PET-OMat-S (machine-learned potential) gives SrCd2P2 (P-3m1) an average lattice thermal conductivity at room temperature of 3.184 W/(m·K), a κ_lat ⊥ c at room temperature of 3.422 W/(m·K), a c-axis κ_lat at room temperature of 2.708 W/(m·K) and an isotropic average of the lattice thermal conductivity tensor at room temperature in the absence of isotopic disorder of 3.245 W/(m·K).
PET-MAD-S 1.6 (machine-learned potential) predicts that tetragonal AlScAs2 (No. 115) (remark: doubtful) has an average lattice thermal conductivity at room temperature of 9.900 W/(m·K), a κ_lat ⊥ c at room temperature of 12.26 W/(m·K), a c-axis κ_lat at room temperature of 5.176 W/(m·K) and an isotropic average of the lattice thermal conductivity tensor at room temperature in the absence of isotopic disorder of 9.900 W/(m·K).
PET-OMAD-S (machine-learned potential) gives marcasite FeS2 (Pnnm) an average lattice thermal conductivity at room temperature of 64.93 W/(m·K) and an isotropic average of the lattice thermal conductivity tensor at room temperature in the absence of isotopic disorder of 69.49 W/(m·K). Experiment gives FeS2 (Pa-3) a thermal conductivity of 47.8 W/(m K) (single crystal, 295 K).
PET-MAD-S 1.6+D3(BJ) (machine-learned potential) predicts that rock-salt strontium telluride (No. 225) (under uniaxial strain of -2% in the [001] direction) has an average lattice thermal conductivity at room temperature of 11.61 W/(m·K), a κ_lat ⊥ c at room temperature of 10.47 W/(m·K), a c-axis κ_lat at room temperature of 13.88 W/(m·K) and an isotropic average of the lattice thermal conductivity tensor at room temperature in the absence of isotopic disorder of 11.97 W/(m·K).
PET-OMat-S (machine-learned potential) predicts that α-quartz silicon dioxide (No. 152) (biaxial ε∥ = +2%, (0001) plane) has an average lattice thermal conductivity at room temperature of 3.748 W/(m·K), a κ_lat ⊥ c at room temperature of 3.343 W/(m·K), a c-axis κ_lat at room temperature of 4.558 W/(m·K) and an isotropic average of the lattice thermal conductivity tensor at room temperature in the absence of isotopic disorder of 3.756 W/(m·K). When unstrained SiO2 (low-quartz, P3121) is measured, the thermal conductivity is 7.6 W/(m K) (298 K, average over crystal directions). When unstrained SiO2 (quartz, P3121) is measured, the thermal conductivity is 10 W/(m K) (single crystal, along c, 300 K). When unstrained SiO2 (α-quartz, P3121) is measured, the thermal conductivity is 6.8 W/(m K) (single crystal, in the basal plane, 273 K).
DFT (PBEsol) gives 3C-SiC (F-43m) an average lattice thermal conductivity at room temperature of 465.0 W/(m·K) and an isotropic average of the lattice thermal conductivity tensor at room temperature in the absence of isotopic disorder of 542.6 W/(m·K). As measured, it has a thermal conductivity of 4.9 W/(cm K) (β).
PET-OMat-S (machine-learned potential) predicts that sphalerite zinc(II) selenide (pressurized to 1.5 GPa) has an average lattice thermal conductivity at room temperature of 18.12 W/(m·K) and an isotropic average of the lattice thermal conductivity tensor at room temperature in the absence of isotopic disorder of 19.07 W/(m·K). When ZnSe (cubic, F-43m) at ambient pressure is measured, the thermal conductivity is 18 W/(m K) (single crystal).
PET-OMat-S (machine-learned potential) gives wurtzite magnesium selenide an average lattice thermal conductivity at room temperature of 18.56 W/(m·K), a κ_lat ⊥ c at room temperature of 17.41 W/(m·K), a c-axis κ_lat at room temperature of 20.84 W/(m·K) and an isotropic average of the lattice thermal conductivity tensor at room temperature in the absence of isotopic disorder of 19.94 W/(m·K).
PET-OMAD-S (machine-learned potential) predicts that tetragonal InBN2 (No. 115) (remark: doubtful) has an average lattice thermal conductivity at room temperature of 37.77 W/(m·K), a κ_lat ⊥ c at room temperature of 39.19 W/(m·K), a c-axis κ_lat at room temperature of 34.93 W/(m·K) and an isotropic average of the lattice thermal conductivity tensor at room temperature in the absence of isotopic disorder of 38.07 W/(m·K).
PET-MAD-S 1.6 (machine-learned potential) predicts that hexagonal zinc telluride (No. 186) (biaxial ε∥ = -3.6%, (0001) plane) has an average lattice thermal conductivity at room temperature of 27.92 W/(m·K), a κ_lat ⊥ c at room temperature of 27.34 W/(m·K), a c-axis κ_lat at room temperature of 29.08 W/(m·K) and an isotropic average of the lattice thermal conductivity tensor at room temperature in the absence of isotopic disorder of 29.50 W/(m·K). Measurements on unstrained ZnTe (F-43m) find a thermal conductivity of 0.18 W/(cm K), or 18 W/(m K) (300 K, lattice part) and a thermal conductivity of 18 W/(m K) (300 K).
DFT (PBEsol) predicts that cubic diamond (carbon) (pressurized to 12 GPa) has an average lattice thermal conductivity at room temperature of 2634 W/(m·K) and an isotropic average of the lattice thermal conductivity tensor at room temperature in the absence of isotopic disorder of 3578 W/(m·K). As measured, C (diamond, Fd-3m) at ambient pressure has a thermal conductivity of 2000 W/(m K).
PET-OMat-S+D3(BJ) (machine-learned potential) predicts that BN (F-43m) (+1.5% biaxial strain in the (001) plane) has an average lattice thermal conductivity at room temperature of 703.1 W/(m·K), a κ_lat ⊥ c at room temperature of 697.9 W/(m·K), a c-axis κ_lat at room temperature of 713.4 W/(m·K) and an isotropic average of the lattice thermal conductivity tensor at room temperature in the absence of isotopic disorder of 1468 W/(m·K). Measurements on unstrained BN (cubic, F-43m) find a thermal conductivity of 6 W/(cm K) (300 K) and a thermal conductivity of 749 W/(m K) (300 K). Measurements on unstrained BN (zinc blende, F-43m) find a thermal conductivity of 7.4 W/(cm K) (300 K, highest experimentally achieved).
PET-OMat-S (machine-learned potential) predicts that wurtzite zinc(II) sulfide (biaxial ε∥ = +1.6%, (0001) plane) has an average lattice thermal conductivity at room temperature of 24.90 W/(m·K), a κ_lat ⊥ c at room temperature of 24.40 W/(m·K), a c-axis κ_lat at room temperature of 25.89 W/(m·K) and an isotropic average of the lattice thermal conductivity tensor at room temperature in the absence of isotopic disorder of 26.39 W/(m·K). In experiments on unstrained ZnS (phase not stated), the thermal conductivity is 27 W/(m K) (polycrystal, CVD, multispectral grade). In experiments on unstrained ZnS (wurtzite, P63mc), the thermal conductivity is 27 W/(m K) (in the basal plane).
DFT (PBEsol) predicts that calcite calcium carbonate (No. 167) has an average lattice thermal conductivity at room temperature of 3.048 W/(m·K), a κ_lat ⊥ c at room temperature of 3.042 W/(m·K), a c-axis κ_lat at room temperature of 3.059 W/(m·K) and an isotropic average of the lattice thermal conductivity tensor at room temperature in the absence of isotopic disorder of 3.055 W/(m·K). In experiments on it, the thermal conductivity is 4.64 W/(m K) (calcite), the thermal conductivity is 4.64 W/(m K) (in the basal plane, 273 K) and the thermal conductivity is 5.526 W/(m K) (calcite, along c, 298 K).
PET-MAD-S 1.6 (machine-learned potential) gives hexagonal lanthanum(III) oxide (pressurized to 7.5 GPa) an average lattice thermal conductivity at room temperature of 8.627 W/(m·K), a κ_lat ⊥ c at room temperature of 8.913 W/(m·K), a c-axis κ_lat at room temperature of 8.055 W/(m·K) and an isotropic average of the lattice thermal conductivity tensor at room temperature in the absence of isotopic disorder of 8.630 W/(m·K).
PET-OMAD-S (machine-learned potential) predicts that rhombohedral ZnBeSe2 (No. 160) (biaxial ε∥ = +1%, (0001) plane) has an average lattice thermal conductivity at room temperature of 21.69 W/(m·K), a κ_lat ⊥ c at room temperature of 23.47 W/(m·K), a c-axis κ_lat at room temperature of 18.12 W/(m·K) and an isotropic average of the lattice thermal conductivity tensor at room temperature in the absence of isotopic disorder of 23.79 W/(m·K).